First-principles data

At the r2SCAN meta-GGA level, Fe2Si in P-3m1 shows a K0 of 242 GPa.
According to r²SCAN+U, La2CoPtO6 in P21/c has a ΔEf of -2.5 eV/atom.
At the RPBE level, Pd7Se2 in P21/c (compare: mixture) shows a GGA-RPBE atomic volume of 16.64 Å3/atom and a ΔEf (RPBE) of -0.124 eV/atom. In the lab, Pd7Se2 (P21/c) shows a volume of 15.45 Å³/atom (diffraction).
At the r²SCAN+rVV10 level, Ba₃OSe₂ in C2/c, monoclinic shows a net magnetization of 0.0 μB/atom.
At the r2SCAN meta-GGA level, the (100) face of CdO₆Sr₂W in P2₁/c, monoclinic (remark: perhaps lowered by a distortion) shows a surface energy per unit area of 1.1 J/m².
At the HSE06 hybrid DFT level, CdBeSe2 in I-42d shows a theoretical bandgap energy of 2.8 eV.
According to r2SCAN meta-GGA, pyrochlore Hf₂Ho₂O₇ (remark: 4f moments left out) has a net magnetization of 0.0 μB/atom.
According to a learned potential, on slabs that it relaxed and DFT didn't, La₉Ni₅O₁₉ in Imma, orthorhombic has a weighted surface energy ⟨γ⟩ from the Wulff construction (slabs optimised with an ML potential, not with DFT) of 1.409 J/m², a surface area share of the dominant form in the equilibrium morphology (slabs relaxed by ML potential, not DFT) of 27 %, a flatness of the Wulff construction from slabs optimized with a machine-learned interatomic potential and not with DFT of 1.05, an elongation of the Wulff construction from slabs optimized with a machine learning interatomic potential but not with DFT of 1.03 and an ECS sphericity from MLFF-relaxed slabs without DFT relaxation of 0.96.
According to r2SCAN meta-GGA, the (0001) face of GeInSe₃ in P3̄1m, trigonal has a surface energy per unit area of 0.0 J/m².
At the HSEsol level, O₈SiSn₆ in P6₃mc, hexagonal shows a theoretical bandgap energy of 2.4 eV.
According to r2SCAN meta-GGA, the (112) face of InNb₁₂Sn₃ in Pmmm, orthorhombic has an E_vac − EF of 3.9 eV.
At the r2SCAN meta-GGA level, Hf₄₈N₁₅P in R3̄, rhombohedral (without spin polarization) shows a volume of 18 Å3/atom.
At the r2SCAN meta-GGA level, Be₃Ta₂ in Cmcm, orthorhombic shows a volume of 12 Å3/atom.
At the r2SCAN meta-GGA level, the (331) face of half-Heusler LiMgP shows a surface energy per unit area of 0.8 J/m².
According to HSE06 hybrid DFT, CrO₅V₂ in C2/c, monoclinic has a ΔEf of -2.6 eV/atom.
According to HSE06+D3, Ag₂GaInTe₄ in I4̄, tetragonal has a ΔEf of -0.3 eV/atom.
At the r²SCAN+rVV10 level, LiN3 in C2/m shows a volume of 10 Å3/atom.
At the r²SCAN+rVV10 level, LiGe2Te3 in C2/m shows a theoretical bandgap energy of 0.5 eV.
According to r2SCAN meta-GGA, GeMn₂V in Fm3̄m, cubic has a volume of 14 Å3/atom.
At the r²SCAN+rVV10 level, the (114̄) face of CdGa₄SSb₄ in Cm, monoclinic shows an ionization energy (IE) calculated with a semilocal XC functional of 4.77 eV and an EA (semi-local DFT) of 4.02 eV.
According to r²SCAN+rVV10, the (011) surface of NaSbBr4 in P2/c has a surface energy per unit area of 0.1 J/m².
At the r2SCAN meta-GGA level, the (111̄) face of O₄RuY in Pc, monoclinic (remark: may be polar) shows a surface energy per unit area of 0.9 J/m².
According to the study of a defect in HSE06 (with r²SCAN's lattice and size correction), a P substitutional on Zr (P_Zr) in ferroelectric orthorhombic O₂Zr has a donor level below the CBM (HSE06) of 2.41 eV, a defect acceptor charge transition level (CTL) relative to EV from the HSE06 hybrid functional of 3.10 eV and a HSE06 depth of the defect's deepest level from the nearer band edge of 2.41 eV.
At the r2SCAN meta-GGA level, TaAuBe in Cmcm shows a volume of 14 Å3/atom.